| compound | symmetry | system | theory | theoretical electronic band gap [eV] | expt. |
|---|---|---|---|---|---|
| CoFe7B4 | Amm2 | at 12 GPa | PBEsol | 0.00 | - |
| Fe3CoPtNi7 | Pmmm | +1% biaxial strain in the (001) plane | HSE12s | 0.00 | - |
| CdZn4O5 | Immm | - | HSE06 | 1.97 | - |
| LiO$_{2}$Br | P4$_{2}$/ncm | - | r2SCAN+D3(BJ) | 1.93 | - |
| wolframite-type GaTaO$_{4}$ | P2/c | +2% equibiaxial strain in (001) | HSE06 | 5.16 | unstrained GaTaO4 (P2/c): band gap 4.61 eV (powder, diffuse reflectance) |
| Ag$_{2}$CdGeTe$_{3}$Se | Cm | - | GW (G0W0@HSE06) | 0.63 | - |
| TaW$_{7}$ | P4/mmm | - | r²SCAN | 0.00 | - |
| IrAgNi2Al4 | I4mm | - | PBEsol | 0.00 | - |
| EuCd2 | Imma | - | PBEsol | 0.00 | - |
| Li$_{2}$CuSbS$_{4}$ | Pc | -1% equibiaxial strain in (001) | PBEsol | 0.97 | - |
| LiScTe$_{2}$ | P$\bar{3}$m1 | - | M06-SX | 1.46 | - |
| Sn$_{6}$Ge$_{7}$C$_{3}$ | Pm | - | HSE06 | 0.00 | - |
| Zr$_{2}$PbB | R$\bar{3}$m | - | HISS | 0.00 | - |
| Mo$_{4}$ZrSTe$_{9}$ | Cm | - | HSE06 | 0.00 | - |
| SnSe | P$\bar{6}$m2 | - | PBEsol | 0.00 | SnSe (orthorhombic distorted rock salt): band gap 0.9 eV (300 K, indirect) |
| ZrS2O8 | C2/m | on the lattice of PtS2O8 | LDA | 3.43 | - |
| Cs$_{2}$RbRhO$_{6}$ | Fm$\bar{3}$m | +2% equibiaxial strain in (001) | r2SCAN-L | 0.00 | - |
| ZnAu5P | P4/mmm | - | r²SCAN | 0.00 | - |
| Mn4Fe2InGa | Pmmm | - | r²SCAN | 0.00 | - |
| Mg$_{2}$YAsO$_{6}$ | R3 | R3 ordering, 100% unlike pairs | AM05 | 3.79 | - |
| GeS$_{2}$-II | - | - | evGW0@r2SCAN | 4.24 | GeS2 (phase not stated): band gap 3.4 eV |
| Ir3Si | I4/mcm | +3% biaxial strain in the (001) plane | r2SCAN+rVV10 | 0.00 | - |
| Ba$_{2}$GaO$_{3}$Br | P4/nmm | under an applied pressure of 9 GPa | revPBE0 | 4.61 | - |
| Sn$_{2}$SSe$_{3}$ | Cm | - | GW (G0W0@HSE06) | 3.16 | - |
| C3H6Cl6Si3 | P-1 | at 2 GPa | r2SCAN+D3(BJ) | 5.64 | - |
| Cd3STe2 | Imm2 | -2% biaxial strain in the (001) plane | SOGGA | 0.49 | - |
| MnAgIn$_{2}$Te$_{4}$ | I$\bar{4}$2m | (001) in-plane biaxial strain of +3%, no out-of-plane cell relaxation | LDA | 0.00 | - |
| Y2Cd3Si2 | C2/m | - | r2SCAN+rVV10 | 0.00 | - |
| SrAgO$_{2}$ | P4/mmm | - | LDA+U | 0.00 | - |
| SbP5 | Cm | -4.5% biaxial strain in the (001) plane, other dimensions held | HSE06+D3(BJ) | 0.00 | - |
| Fe$_{5}$Pt$_{4}$Ni | P4/mmm | - | r²SCAN | 0.00 | - |
| AlBN$_{2}$ | P$\bar{4}$m2 | +1.5% equibiaxial strain in (110) | HSE06@PBE | 3.77 | - |